Calculated properties

Crystal; Space group; Method; Average volume per atom [Å³ per atom]; measured
Ba2NiGe2; P-1; DFT (r2SCAN); 28.2; -
magnesium chromate (MgCrO4); I-4, no. 82; r²SCAN0; 22.4; MgCrO4 (Cmcm): volume 11.78 Å³/atom (diffraction)
SiN2; Pa-3; r²SCAN+rVV10; 7.3; -
SrPbSe2; I41/amd, no. 141; r²SCAN+rVV10; 29.7; -
CsPt2Te3; P-3m1, no. 164; r²SCAN+rVV10; 33.2; -
Cd6(SH)S5Cl; Pmc21, no. 26; HSE06+D3; 23.4; -
YSn2O3Cl; P4/nmm, no. 129; DFT (r2SCAN); 17.5; -
BaNi3Co2O10; C2/m, no. 12; r²SCAN+U+rVV10; 13.0; -
Zn9O8(OH)F; P1, no. 1; HSE06+D3; 11.3; -
PbLa7GaAl7O24; P1, no. 1; HSEsol; 10.7; -
TlAuS2; P42/m, no. 84; HSE06+D3; 28.1; -
MgSbTe2I; R-3m, no. 166; r²SCAN+rVV10; 32.4; -
Bi2In11Se16; R-3m, no. 166; r²SCAN+rVV10; 27.9; -
HfV26; Im-3m, no. 229; DFT (r2SCAN); 14.0; -
InGaAs2; I-42d; hybrid DFT (HSE06); 25.5; -
V2Mo2O11; P21/m; DFT (r2SCAN); 13.4; -
Ac8Rh3Pd21; P4/mmm, no. 123; DFT (r2SCAN); 19.6; -
Pt8Ag14F; P2/m, no. 10; DFT (r2SCAN); 16.3; -
Ba2ErNbO6; I4/m; DFT (r2SCAN); 14.9; -
Li5AgAs2; I-42d; r²SCAN+rVV10; 14.6; -
Ca2CoMoO6; P21/c, no. 14; r²SCAN+U; 11.6; -
KTiO(OH)3; R-3c, no. 167; hybrid DFT (HSE06); 13.7; -
NbPt7B; P4/mcc, no. 124; r²SCAN+rVV10; 14.8; -
KTl3UO5; Cm, no. 8; DFT (r2SCAN); 19.7; -
CsTa2WSi6N12; P-62m, no. 189; DFT (r2SCAN); 12.9; -
Be2BPN4; I-42m, no. 121; DFT (r2SCAN); 7.2; -
hexagonal InGaO3; P63/mmc, no. 194; DFT (r2SCAN); 11.5; volume 11.42 Å³/atom (diffraction)
Ni6V2O9; P-31c, no. 163; PBE0; 9.6; -
ZrTi35N42; P1, no. 1; DFT (r2SCAN); 10.2; -
anatase TiO2; I41/amd; hybrid DFT (HSE06); 11.3; volume 12.01 Å³/atom (diffraction)
Ni7Pt4; P-1, no. 2; DFT (r2SCAN); 12.6; -
CuSn2S4; P4332, no. 212; r²SCAN+rVV10; 21.1; -